Computed values

Formula; Symmetry; Case; observed; Theory; Mean atomic volume [Å^3/atom]
Zr2CO6; P-1; -; -; r²SCAN+rVV10; 12.5
Mg4HfN4; C2/m; -; -; r²SCAN; 12.2
W4Si3; P4/nmm; -; -; r²SCAN; 14.3
W6Ge; P21/m; -; -; r²SCAN; 15.9
P-AuBr; -; spin polarization neglected; AuBr (P42/ncm): volume 28.02 Å³/atom (diffraction); r²SCAN+rVV10; 27.2
In2SbSe5; C2/m; -; -; r²SCAN; 26.9
RbKAgBi; Ama2; -; -; r²SCAN+rVV10; 36.7
BaSrZr2O6; Cmmm; -; -; HSE06; 14.3
BiAlO3; P212121; -; -; r²SCAN; 14.8
FeSc2AlO6; P31m; -; -; r²SCAN+U; 10.7
YSc4N5; C2/m; -; -; r²SCAN; 12.0
Sr2RuO5; C2; -; -; r²SCAN; 13.2
K3Na(SeS)(CO3); P3; -; -; r²SCAN; 22.2
HfMnNiZn2Ge4; Amm2; -; -; r²SCAN; 17.7
Nb4Fe5Ge3; Amm2; -; -; r²SCAN; 14.1
YAu4P2F; Pm; -; -; r²SCAN+rVV10; 18.0